When BaBr2Cl4 [P2/m] is calculated with r²SCAN, the net moment is 0.00 μB/atom. We ran r2SCAN, of the electrons alone, at long wavelengths on skippenite (Bi2TeSe2) [R-3m] and found that its birefringence is 1.028 and its refractive index is 4.337. We ran GGA-PBEsol on Lu3Pd4Sc [Im-3m] (wavelength: 633, thickness: 10) and found that its chroma C* is 21, its share of sunlight that a flat surface absorbs is 37 %, its transmittance of daylight through a film 10 nm thick is 53 %, its width of the hyperbolic range of photon energy is 0.00 eV, its contrast of the reflectance between polarisations at 633 nm is 0 points and its mean absorption of a small sphere in water from 400 to 700 nm is 32.0 μm² per μm³. We ran r2SCAN+rVV10 on BaTl4Pb4 [I4/mmm] and found that its net moment is 0.00 μB/atom. When Cs5Lu3Sn8O23 [P-1] is calculated with r²SCAN, the net moment is 0.00 μB/atom. We ran PBEsol with the coupling to phonons on Ac4Bi3Po [Pm-3m] and found that its Sommerfeld coefficient γ is 6.66 mJ/(mol K²). We ran r2SCAN+rVV10 on Bi2Te [P-3m1] and found that its volume is 33.4 Å³/atom. When KAsSe2 [C2/c] is calculated with r²SCAN, the net moment is 0.00 μB/atom. We ran GGA-PBE on PtScSi [Pnma] and found that its spin polarisation of the current, negative for the minority spin is 0.0 %. When BaGe2Zn2 [I4/mmm] is calculated with GGA-PBEsol, the phonon-limited resistivity at 300 K is 39.7 μΩ cm. We ran r2SCAN, of the electrons alone on montroydite (HgO) [Pnma] and found that its birefringence is 0.448 and its refractive index is 2.357. Experimentally, it has a size of the birefringence of 0.28 (montroydite, at 671 nm, greatest minus least index, Li light) and a refractive index of 2.5 (montroydite, at 589 nm). When BeSiTi [P6_3/mmc] is calculated with r²SCAN, the phonon-limited resistivity at 300 K is 13.2 μΩ cm. We ran r2SCAN+rVV10 on Br3HgTl [P4/mmm] and found that its energy of formation is -0.71 eV/atom. We ran r2SCAN+rVV10 on GaGe2Te3 [P3m1] and found that its net moment is 0.00 μB/atom. We ran r²SCAN on B2CrV [Amm2] and found that its density is 6.03 g/cm³, its energy above competing phases is 1 meV/atom, its cohesive energy is 5.80 eV/atom and its states at Fermi level is 0.55 per eV per atom. When kesterite Cu2Se4SnZn is calculated with a constant relaxation time in r2SCAN with spin-orbit coupling, the Seebeck coefficient without doping at 600 K is -78 μV/K, the Seebeck coefficient with 10²⁰ electrons per cm³ at 600 K from the bands alone is -109 μV/K and the Seebeck coefficient with 10²⁰ holes per cm³ at 600 K from the bands alone is 254 μV/K. We ran r²SCAN on Mg4ScPS4 [Pm] and found that its net moment is 0.00 μB/atom. When BaPt2B2 [Cmcm] is calculated with r2SCAN, for the best-conducting or the mean polarisation, the energy of the lowest plasmon for the best-conducting or the mean polarisation is 16.52 eV. When HLi [P-6m2] is calculated with r²SCAN, the volume is 8.3 Å³/atom. In the lab, HLi (Fm-3m) shows a volume of 8.45 Å³/atom (diffraction). When AgAlCl4 [Pc] is calculated with r2SCAN+rVV10, the energy of formation is -1.45 eV/atom. When GePdS [Pca2_1] is calculated with HSE, the calculated least direct gap is 0.92 eV. We ran r2SCAN+rVV10, from the optical spectrum on Cu3SeTe2 [Cmcm] and found that its plasma energy of the free electrons is 3.10 eV. We ran r²SCAN on HfTeTi2 [P4/mmm] and found that its largest atomic moment is 1.06 μB, its magnetisation is 0.00 T, its size of the spin polarisation at Fermi level is 0.0 % and its lead of parallel spins over the best other order is -41 meV per magnetic atom. When Pd5Th [P-62m] is calculated with linear response in PBEsol, the electron-phonon coupling λ is 0.24.